DFT results

[r2SCAN meta-GGA] intermetallic Zr6CuBi2 (21-30) surface in P-62m, no. 189: surface energy = 1.5 J/m2
[r2SCAN+rVV10] Ga3O3(PO4) in R3m, no. 160: bulk modulus = 177 GPa
[r2SCAN meta-GGA] NaCaAl(PO4)(OH)F2 in P2_1/m, no. 11: energy of formation = -3.0 eV/atom
[r2SCAN meta-GGA] SrLaNi8B2 (strontium lanthanum nickel boride) in P6/mmm, no. 191, (11-21) surface plane, nonmagnetic calculation: surface energy = 1.8 J/m2
[HSE06 hybrid DFT] KGaSb4 in Pnma: energy of formation = -0.3 eV/atom
[r2SCAN meta-GGA] PrIrGe in Pnma: density = 11.14 g/cm³, energy above competing phases = 25 meV/atom, states at Fermi level = 0.37 per eV per atom
[r2SCAN+U] NiO (nickel oxide) in Fm-3m, no. 225: volume = 9 Å³/atom; vs observed: volume 9.11 Å³/atom (diffraction)
[r2SCAN meta-GGA] delafossite SmCuO2: volume = 16 Å³/atom; vs observed: volume 16.51 Å³/atom (diffraction)
[HSE06 hybrid DFT] CaZrN2 (calcium zirconium nitride) in R-3m, no. 166 (remark: or more): least vertical distance from the electrons' band to the next, near its edge, in HSE06 = 3 eV
[DD-r2SCANH with spin-orbit coupling] Ba2OTe in P4/nmm, no. 129: calculated band gap = 3.1 eV; vs observed: optical gap 2.93 eV (for light polarised perpendicular to c, at an unstated temperature, by optical absorption, on a thin flake of a single crystal)
[r2SCAN meta-GGA] Nb8CrRh23 in P4/mmm: density = 11.34 g/cm³, energy above competing phases = 11 meV/atom, cohesive energy = 6.18 eV/atom, states at Fermi level = 0.50 per eV per atom
[G₀W₀@r2SCAN] AsSe2 in C2: calculated band gap by G0W0 = 1.15 eV
[r2SCAN+rVV10] HgZnTe2 (mercury zinc telluride) in P-4m2, no. 115: elongation of the equilibrium shape = 1, flatness of the equilibrium shape = 1.13, share of the equilibrium shape on its main form of face = 50 %, mean surface energy of the equilibrium shape = 0.336 J/m², formation energy of a 5 nm particle = -0.252 eV per atom, sphericity of the equilibrium shape = 0.93
[r2SCAN+rVV10] Rb4SiTe4 in P4_2/nmc, no. 137: bulk modulus = 16 GPa
[HSE06 hybrid DFT] PdIn24As7Se24 in P1, no. 1: calculated band gap = 0.4 eV
[the study of doping limits (r2SCAN+rVV10, against HSE06's band edges)] InSiTe3 in P-31m, no. 162: n-type doping limit below the conduction-band bottom = -0.42 eV, p-type doping limit above the valence-band top = -0.06 eV, lower doping limit = -0.42 eV
[HSE06 hybrid DFT] NaInCl4 in Pbcn: calculated least direct gap = 4.76 eV
[r2SCAN+rVV10] In2SiTe (110) surface in I-42d, no. 122: surface energy = 0.6 J/m2
[r2SCAN meta-GGA] B2 ScZn (100) surface: surface energy = 1.6 J/m2
[r2SCAN meta-GGA] Mg4Rh7As6 (magnesium rhodium arsenide) in Im-3m, no. 229: volume = 16 Å³/atom; vs observed: volume 15.43 Å³/atom (diffraction)
[r2SCAN meta-GGA] Zr5TaN6 (zirconium tantalum nitride) in C2/m, no. 12 (remark: 100% if the elements aren't told apart): share of the equilibrium shape on its main form of face = 67 %
[r2SCAN meta-GGA] Y2Nb2C3 (yttrium niobium carbide) in C2/m, no. 12: density = 6.04 g/cm³, energy above competing phases = 5 meV/atom, cohesive energy = 6.85 eV/atom, states at Fermi level = 0.42 per eV per atom
[r2SCAN+rVV10] Li2ZnGe3 in P3m1: bulk modulus = 61 GPa
[r2SCAN meta-GGA] intermetallic Sc2RuIn in P4/mmm, no. 123: energy of the cheapest swap of two unlike atoms = 1.53 eV